DFT results

HSE gives BeOsGe (I4mm) a calculated band gap of 1.01 eV.
r²SCAN predicts that HfCo5 (Cmmm) has a lattice constant a of 3.589 Å, a lattice constant b of 11.13 Å, a lattice constant c of 3.666 Å, a density of 10.73 g/cm³ and a mean distance to the nearest neighbour of 2.451 Å.
rVV10 gives trigonal VMoSe$_{3}$Te (P3m1) a formation energy of -0.50 eV/atom.
vdW-DF2 predicts that La4Mg3Ga (R-3m) (at 1 GPa) has a volume of 30.8 Å³/atom.
GGA-PBEsol gives tetragonal Nb$_{2}$Ag (I4/mmm) a lowest optical phonon at the zone centre (negative if imaginary) of 111.5 cm⁻¹.
PET-OMat-S (machine-learned potential) gives orthorhombic Nb$_{5}$Mo (Cmmm) a shear modulus (Hill average) of 18.97 GPa, a Young's modulus (Hill average) of 55.00 GPa, a Poisson's ratio (Hill average) of 0.450, a longitudinal speed of sound in a polycrystal of 4.872 km/s, a transverse speed of sound in a polycrystal of 1.476 km/s and an elastic Debye temperature of 191.7 K.
HSE gives Mg4S2SeTe (Cm) a calculated smallest direct gap of 2.920 eV.
PET-OMAD-S (machine-learned potential) predicts that orthorhombic AlB$_{3}$AsSb$_{3}$ (Pmm2) has a formation energy of 0.26 eV/atom.
evGW@r2SCAN predicts that Hg2Tl4ClF3 (C222) has a calculated band gap of 3.27 eV.
AM05 gives monoclinic Ba$_{2}$SrAl$_{2}$O$_{6}$ (C2/m) a calculated smallest direct gap of 2.755 eV.
GGA-PBEsol predicts that rhombohedral BeHg$_{3}$SeTe$_{3}$ (R3m) has a formation energy of -0.15 eV/atom.
GGA-PBEsol predicts that ZnHg2Te3 (I-4m2) has a shear modulus (Hill average) of 16.49 GPa, a Young's modulus (Hill average) of 44.03 GPa, an elastic constant C11 of 70.27 GPa, an elastic constant C12 of 24.98 GPa, an elastic constant C13 of 37.89 GPa and an elastic constant C33 of 58.01 GPa.
vdW-DF3-opt1 gives Ir4SeS3F4 (R3m) a volume of 16.1 Å³/atom.
MACE-MPA-0 (machine-learned potential) predicts that orthorhombic Ga$_{3}$AlAs$_{2}$Sb$_{2}$ (Pmm2) has a shear modulus (Hill average) of 27.87 GPa, a Young's modulus (Hill average) of 71.21 GPa, a Poisson's ratio (Hill average) of 0.278, a Vickers hardness (empirical estimate) of 4.208 GPa, a longitudinal speed of sound in a polycrystal of 4.294 km/s and a transverse speed of sound in a polycrystal of 2.382 km/s.
r2SCANh predicts that orthorhombic ordered Sc$_{0.75}$In$_{0.25}$N (Pmmn) has a calculated smallest direct gap of 1.662 eV.
GGA-PBEsol predicts that trigonal Al1 In1 O6 W1 (No. 163) (ε_biax = +2% in the (0001) plane) has an energy relative to the unstrained cell of 9.813 meV/atom and a mean in-plane stress, positive in tension of 7.041 GPa.
As measured, unstrained HgSe (F-43m) has a highest zone-centre phonon of 133 cm⁻¹ (90 K, Raman scattering). N12 gives zincblende HgSe (F-43m) (-0.5% uniaxial strain parallel to [111]) (remark: without LO-TO splitting) a highest zone-center phonon frequency of 118 cm-1.
HSE gives Sr6ZrO8 (Fm-3m) (at 6 GPa) a volume of 16.5 Å³/atom.
HISS gives tetragonal TiPt$_{5}$P (P4/mmm) a density of states within about 0.2 eV of the Fermi level of 0.402 states/eV per atom.
PET-OMat-S (machine-learned potential) gives Mg2ScZrAu2In2 (P-4m2) an elastic constant C44 of 41.52 GPa, a Poisson's ratio (Hill average) of 0.362, a longitudinal speed of sound in a polycrystal of 3.701 km/s, a transverse speed of sound in a polycrystal of 1.721 km/s and an elastic Debye temperature of 211.0 K.
rSCAN predicts that trigonal Cs$_{3}$Br$_{2}$I (P-3m1) (remark: doubtful: it includes the strain energy of another functional's geometry) has a formation energy of -2.00 eV/atom.
PET-OMAD-S (machine-learned potential) gives monoclinic SnGe$_{5}$S$_{2}$Te$_{4}$ (Cm) a volume of 24.8 Å³/atom.
HISS predicts that tetragonal SiP (I4mm) has a density of states within about 0.2 eV of the Fermi level of 0.155 states/eV per atom and a mean Fermi velocity of 17.77 10⁵ m/s.
PBEsol+D3 gives tetragonal ordered MgS$_{0.8}$Te$_{0.2}$ (I-4m2) a hole mass (harmonic mean over directions) of 0.605 m_e.
PET-MAD-S 1.6 (machine-learned potential) predicts that tetragonal MgCuAgHfTe$_{4}$ (I-4) has a volume of 31.5 Å³/atom.
rVV10 gives tetragonal ordered ZrTe$_{0.25}$Se$_{0.75}$ (I4mm) a formation energy of -1.06 eV/atom.
SevenNet-l3i5 (machine-learned potential) predicts that tetragonal Rh$_{2}$AgZn$_{3}$ (P4/mmm) (remark: without LO-TO splitting) has a highest zone-center phonon frequency of 204 cm-1.
MS1 gives orthorhombic Zr$_{2}$CrPt (Cmmm) a density of states within about 0.4 eV of the Fermi level of 0.728 states/eV per atom, a spin polarisation near the Fermi level of -44.37 % and a largest spin moment on one atom of 1.062 μB.
DFT-LDA predicts that Rb2ZrClBr5 (I4mm) has a volume of 29.9 Å³/atom.
GGA-PBEsol predicts that hexagonal Ca$_{3}$AgAl$_{3}$Sn$_{2}$ (P-62m) has an elastic constant C33 of 118.4 GPa, an elastic constant C44 of 50.95 GPa, a Poisson's ratio (Hill average) of 0.205, a longitudinal speed of sound in a polycrystal of 5.013 km/s, a transverse speed of sound in a polycrystal of 3.053 km/s and an elastic Debye temperature of 354.1 K.
PET-OMAD-S (machine-learned potential) gives cubic IrPtSi (F-43m) a bulk modulus of 243 GPa.
r²SCAN predicts that monoclinic In$_{10}$PN (P2/m) (remark: doubtful: the cells may differ in a second way, such as a distortion that only some of them made, so their differences needn't come from the stated change; without LO-TO splitting) has a highest zone-center phonon frequency of 356 cm-1.